DFT results

crystal & symmetry & case & theory & remark & result & experiment \\
\hline
Fe3Ga3O8 & C2/m & - & r²SCAN+U & - & net moment 0.0 μB/atom & - \\
KCu(NO$_{3}$)$_{2}$ & R$\bar{3}$ & - & r2SCAN meta-GGA & - & volume 13 Å³/atom & - \\
Mn2NbSn & Fm-3m & - & r2SCAN meta-GGA & - & volume 17 Å³/atom & - \\
alpha-chromium(III) oxyhydroxide & R3m & - & r2SCAN meta-GGA & - & energy of formation -1.9 eV/atom & Cr2O3(H2O) (phase not stated): formation enthalpy -360 kcal/mol (298 K) \\
MnCr2O4 & Fd-3m & - & r²SCAN+rVV10 & - & net moment 0.1 μB/atom & saturation moment per atom 0.171 μB (spinel, 4 K) \\
Gd$_{3}$Pd$_{4}$ & R$\bar{3}$ & - & r2SCAN meta-GGA & - & volume 21 Å³/atom & - \\
cadmium selenite (CdSeO$_{3}$) & R3c & - & r2SCAN meta-GGA & - & net moment 0.0 μB/atom & - \\
BaO2H2(O2) & C2/c & - & r2SCAN meta-GGA & - & volume 11 Å³/atom & - \\
calcium zirconium trioxide (CaZrO$_{3}$) & R$\bar{3}$ & - & r2SCAN meta-GGA & - & energy of formation -3.6 eV/atom & CaZrO3 (Pnma): formation enthalpy -1766.9 kJ/mol, or -3.6625 eV/atom (298 K) \\
He$_{2}$CoFeF$_{6}$ & P2/m & double counting: following, kelvin: 600 & PBEsol+DMFT at 600 K & - & magnetic ions' share of the states at the poorer edge of the gap by DMFT, taken as 0 if there is no gap or a wide band sets it 49 % & - \\
MgPd$_{5}$P & P4/mmm & - & r2SCAN meta-GGA & - & calculated band gap 0.0 eV & - \\
AcBiOTe$_{2}$ & R$\bar{3}$m & - & r²SCAN+rVV10 & - & density 7.84 g/cm³; energy above competing phases 79 meV/atom; cohesive energy 4.56 eV/atom & - \\
cesium trichlorotitanate(III) (CsTiCl$_{3}$) & P6$_{3}$/mmc & - & r²SCAN+U+rVV10 & the magnetic order is undecided & net moment 0.0 μB/atom & - \\
CeZr$_{2}$O$_{6}$ & P4$_{2}$/nmc & - & r2SCAN meta-GGA & - & density 6.47 g/cm³; energy above competing phases 69 meV/atom; cohesive energy 7.26 eV/atom & - \\
YMn4B4 & P4_2/nmc & - & r2SCAN meta-GGA & - & calculated band gap 0.0 eV & - \\
YBiTe$_{3}$ & R3m & - & DFT (PBE) & - & energy of formation -0.8 eV/atom & - \\
Co$_{2}$AlB & Fm$\bar{3}$m & - & r2SCAN meta-GGA & - & largest atomic moment 0.42 μB; magnetisation 0.00 T; size of the spin polarisation at Fermi level 0.0 %; lead of parallel spins over the best other order -12 meV per magnetic atom & - \\
LaAuSi & I41md & - & r2SCAN meta-GGA & - & density 8.62 g/cm³; energy above competing phases 16 meV/atom; cohesive energy 4.93 eV/atom; states at Fermi level 0.68 per eV per atom & - \\
Li$_{3}$GaP$_{2}$ & Cmce & - & r²SCANh & - & calculated least direct gap 2.09 eV; density 2.58 g/cm³; energy above competing phases -39 meV/atom & band gap 2.18 eV (powder, UV-Vis reflectance); Li3GaP2 (fluorite type): density 2.48 g/cm³ \\
Na2VP2 & P-4m2 & - & r2SCAN meta-GGA & - & volume 21 Å³/atom & - \\
sodium zirconium arsenate (NaZr$_{2}$(AsO$_{4}$)$_{3}$) & R$\bar{3}$c & - & r2SCAN meta-GGA & - & volume 16 Å³/atom & volume 15.52 Å³/atom (diffraction) \\
TlLu$_{2}$AsSe$_{2}$ & P$\bar{3}$m1 & gap: HSE06, wavelength: 589, thickness: 500 & an independent-particle absorption spectrum (r²SCAN, shifted to HSE06's gap) & - & calculated height of the onset of absorption above the band gap 1.46 eV; spread of the onset of absorption between polarisations 0.04 eV; absorption coefficient at 589 nm 0.00 per μm; limiting solar efficiency of a film 500 nm thick 4.0 %; refractive index at 589 nm 3.59; birefringence at 589 nm 0.029 & - \\
Na$_{2}$ZnIn$_{2}$S$_{5}$ & P$\bar{1}$ & - & HSE06 hybrid DFT & - & calculated band gap 2.4 eV & - \\
LiB2O3 & P-1 & - & r2SCAN meta-GGA & - & density 2.14 g/cm³; energy above competing phases 150 meV/atom; cohesive energy 6.01 eV/atom & - \\